With SCAN, we obtain for Ag2As4Ca3Sn2 [#164] (+1% biaxial strain in the (0001) plane) a near-Fermi-level density of states (DOS, window half-width ≈ 0.4 eV) of 0.141 states/eV per atom.
Calculations on GaIn3Se4 [#156] with PBE0@PBE yield a theoretical lowest direct bandgap of 1.681 eV.
Calculations on CuLiSe [#194] with vdW-DF3-opt2 yield a Debye characteristic temperature from elastic data of 224.4 K.
With vdW-DF2, we obtain for beta-aluminum titanate [#63] (+1% uniaxial strain along [001]) an electron band mass of 2.44 m₀.
With r²SCAN, we obtain for Pb2Ge3C [P3m1] a mean atomic volume of 24 Å3/atom.
Calculations on Ir2Ta [#227] with GGA-PBEsol yield a lowest zone-centre optic mode frequency (negative when imaginary) of -109.6 cm-1.
With MACE-MPA-0 (machine-learned potential), we obtain for Cr7Pt [#139] a C44 of 85.77 GPa, a ν_H of 0.294, an aggregate compressional wave velocity V_P of 5.615 km/s, a polycrystalline shear wave velocity of 3.031 km/s and a Debye characteristic temperature from elastic data of 433.7 K.
Calculations on Al8AuGa4La2Pt [#139] with GGA-PBEsol yield a near-Fermi-level density of states (DOS, window half-width ≈ 0.4 eV) of 0.241 states/eV per atom, a G_H of 55.23 GPa, an aggregate Young's modulus Y (VRH) of 139.1 GPa, a C11 of 149.2 GPa, a C13 of 68.19 GPa and a C33 of 155.9 GPa.
Calculations on Ti4O5 [I4/m] (+2% uniaxial strain along [001]) with r²SCAN yield a theoretical band gap of 0.0 eV.
With GGA-PBEsol, we obtain for CdSnZn2Te4 [I-4] a photon energy at which the absorption coefficient reaches 10 μm⁻¹ of 1.398 eV, a reflectivity at 589 nm of 31.52 %, an index of refraction at 589 nm of 3.307, an imaginary part of the refractive index at 589 nm of 0.876, an index of refraction at 193 nm of 1.188 and an imaginary part of the refractive index at 193 nm of 2.062.
Calculations on Cd4S2SeTe [I-42m] with HSE yield a calculated density of 5.225 g cm⁻³, an average nearest-neighbor distance of 2.608 angstrom, a unit-cell edge length a of 6.123 angstrom and a c-axis length of 24.43 angstrom.
With r²SCAN+D3(BJ), we obtain for tantalum disulfide [#166] (-1% uniaxial strain along [11-20]) a mean atomic volume of 20 Å3/atom. In experiments on unstrained TaS2 (Fmm2), the volume is 35.06 Å³/atom (diffraction).
With TM, we obtain for Y6Ga2O [Fm-3m] a mean atomic volume of 23 Å3/atom.
Calculations on Mg2Cd3S4Te [R3m] with r²SCAN yield an orientationally averaged effective hole mass (harmonic average) of 0.485 m₀.
With GGA-PBEsol, we obtain for Br6K2V [#225] (spins alternating (111) planes) a near-Fermi-level density of states (DOS, window half-width ≈ 0.4 eV) of 0.460 states/eV per atom, a largest local spin magnetic moment μ_spin of 1.044 μ_B and an energy relative to the ferromagnetically initialized configuration of 26.24 meV per V atom.
With GGA-PBEsol, we obtain for Cd4HgTe5 [#160] a calculated density of 6.237 g cm⁻³, an average nearest-neighbor distance of 2.813 angstrom, a unit-cell edge length a of 4.597 angstrom, a c-axis length of 56.22 angstrom and an average Cd-site bond length (4 nearest neighbors) of 2.813 angstrom.
Calculations on Hf2S6V [#148] with HSE12s yield a magnetic moment per atom of 0.2 Bohr magnetons per atom.
Calculations on SrPbPI [Pmm2] with DFT-LDA yield a mean atomic volume of 41 Å3/atom.
With MS2, we obtain for Nb2ReSe4Te2 [P3m1] a near-Fermi-level density of states (DOS, window half-width ≈ 0.2 eV) of 0.866 states/eV per atom.
Calculations on GaInO6Sc2 [#146] (-0.75% uniaxial strain along [11-20]) with GGA-PBEsol yield an electron band mass of 0.42 m₀.
With MGGAC, we obtain for calcium iodide [#62] an electron band mass of 0.76 m₀.
With HSE, we obtain for BaBiN3 [#221] a mean atomic volume of 16 Å3/atom.
With MACE-MPA-0 (machine-learned potential), we obtain for post-perovskite zinc metagermanate a mean atomic volume of 10 Å3/atom.
With DFT-LDA, we obtain for Co5Zr [#65] a near-Fermi-level density of states (DOS, window half-width ≈ 0.2 eV) of 0.962 states/eV per atom, a spin polarization near the Fermi level of -42.75 % and a largest local spin magnetic moment μ_spin of 1.291 μ_B.